We ran GGA-PBEsol on ordered Zr₀.₂₅Hf₀.₇₅O₂ in Pmm2 (remark: doubtful) and found that its formation energy per atom is -3.44 eV per atom.
When ZrCo₆SiGe₅ in P6mm (+3% biaxial strain in (0001), no Poisson relaxation) is calculated with MACE-MPA-0 (machine-learned potential), the strain energy E_s is 27.99 meV/atom and the mean in-plane stress (negative in compression) is 10.44 GPa.
When BiAuMg in P4/nmm is calculated with GGA-PBEsol, the V/N is 23.5 Å3/atom.
We ran GGA-PBE on t-ZrO₂ and found that its V/N is 11.5 Å3/atom. In experiments on it, the volume is 11.13 Å³/atom (diffraction).
When ordered CdTe₀.₇₅Se₀.₂₅ in P4̄3m (-0.5% (111) biaxial strain) is calculated with bond-order (force field), the V/N is 32.1 Å3/atom.
When AlGa₂N₃ in P6₃mc is calculated with MACE-MPA-0 (machine-learned potential), the minimum optical phonon frequency ω_min at the Γ point (imaginary modes negative) is 75.84 cm-1.
We ran GGA-PBE on PbCdS2 in Cm and found that its hole eff. mass (directional harmonic avg.) is 0.944 m_0.
We ran GGA-PBE on Zr₂CN in R3̄m (+1% (0001) biaxial strain) and found that its (0001) out-of-plane strain is -0.594 %.